| Formula | Space group | Case | Theory | Calculated bandgap [eV] | measured |
|---|---|---|---|---|---|
| Ca3BN3 | No. 123 | - | HSE06@PBE | 1.59 | - |
| GaAlSbAs | Pm | - | revTPSS | 0.30 | - |
| monoclinic lithium metaborate | - | - | HSE06@PBE | 7.55 | optical gap = 7.56 eV (vacuum-UV transmission cutoff) |
| ordered Cd0.5Zn0.5S0.5Se0.5(11-20) surface | No. 160 | 6.0 Å film | PBE | 2.07 | Cd0.5Zn0.5S0.5Se0.5 (wurtzite, P63mc): band gap = 2.45 eV (film, 300 K, optical transmission) |
| LiIn(110) surface | No. 221 | 4.7 Å film | LDA | 0.00 | - |
| B1 lead(II) selenide(110) surface | - | 13.2 Å film | HSE06 | 1.50 | bulk PbSe (Fm-3m): band gap = 0.28 eV (300 K) |
| HfNiSi2(100) surface | No. 31 | 7.7 Å film | WC | 0.00 | - |
| fluorite-type magnesium fluoride | No. 225 | - | r²SCAN | 7.37 | MgF2 (P42/mnm): band gap = 12.4 eV (reflectance) |
| Hf2ZrS6 | - | nanosheet | HSE06@PBE | 2.24 | - |
| orthorhombic zinc silicon nitride | - | - | PBE+D2 | 3.47 | - |
| Al5In3Ga4Te2Se10 | - | nanosheet | HSE06 | 2.52 | - |
| Si2CGe | P3m1 | (11-20) surface, 5.2 Å film | RPBE | 0.00 | - |